Simulation summary

compound; symmetry; case; functional; remark; volume [Å³ per atom]; lab value
rhombohedral Al4Ta; #166; -; EAM (force field); doubtful: it relaxed to a cell whose proportions differ from the given one's by over 8%; 16.9; -
trigonal Al3PAs2; #156; at 6 GPa; PET-OMAD-S (machine-learned potential); -; 20.5; -
tetragonal NiWTi2; #123; -; MS0; -; 14.6; -
rhombohedral Sn3PO4F3; #146; -; SevenNet-0 (machine-learned potential); -; 18.9; volume = 17.34 Å³/atom (diffraction)
tetragonal Al2Zn2La; #123; -; MACE-MPA-0 (machine-learned potential); -; 20.3; Al2Zn2La (I4/mmm): volume = 20.29 Å³/atom (diffraction)
monoclinic K3GeSe3; #12; -1.2% isotropic strain within the (010) plane; PBEsol; -; 30.4; -
rhombohedral MnV3Ta2; #166; -; PBEsol; -; 14.1; -
trigonal Bi2CeLi3; #164; -; r2SCAN; -; 24.2; volume = 23.63 Å³/atom (200 K, diffraction)
tetragonal SnAg4Sb; #99; -; vdW-DF; -; 23.2; -
WAl3; Pm-3m; -; SevenNet-l3i5 (machine-learned potential); -; 14.9; -
trigonal In2Zr3Lu; #164; -; r2SCAN; -; 23.2; -
ScInAl2N4; R3m; -; PBEsol; -; 10.1; -
rhombohedral Cd3GeI8; #166; -; r²SCAN+rVV10; -; 35.9; -
tetragonal Pt3Ru; #123; -; mBEEF; -; 14.3; -
tetragonal IrO2; #136; +3% axial strain in the [001] direction; MS-B86bl; -; 10.9; unstrained IrO2 (P42/mnm): volume = 10.68 Å³/atom (diffraction)
orthorhombic SnIn3AgAu; #25; at 3 GPa; PBEsol; -; 22.8; -
orthorhombic ZnBeSe2; #31; -; PET-OMat-S (machine-learned potential); -; 20.3; -
rhombohedral Ga6InP7; #160; at 4 GPa; PET-OMAD-S (machine-learned potential); -; 19.9; -
Hg3SSe2; Cmc21; -; PBEsol; -; 27.6; -
trigonal CdO; #156; -; r2SCAN; -; 16.3; CdO (Fm-3m): volume = 12.94 Å³/atom (diffraction)
monoclinic TaAgO3; #12; -; r2SCAN; -; 14.3; TaAgO3 (R3c): volume = 12.10 Å³/atom (diffraction)
TaRuIrAl; Pmmm; -; LDA; -; 14.5; -
tetragonal GaHgS2; #140; -; PET-OMAD-S (machine-learned potential); -; 21.4; -
orthorhombic BAlNP; #26; -; SCAN+rVV10; -; 10.7; -
tetragonal SnGe4C; #119; at 3 GPa; PBEsol; -; 19.7; -
tetragonal SrS3; #113; -; WC; -; 21.3; -
chalcopyrite ZnSiAs2; #122; -; PBEsol; -; 21.3; -
monoclinic PbTl2I4; #12; -; PBE0; -; 44.9; -
YTi2TaO8; I-4m2; -; r2SCAN; -; 12.4; -
Ce2BiO2; I4/mmm; -; r2SCAN; -; 21.3; volume = 22.35 Å³/atom (diffraction)
Sr2CN2BrI; Cm; -; r2SCAN; -; 25.8; -
rhombohedral KGeBi; #160; -; PET-OMat-S (machine-learned potential); -; 35.6; -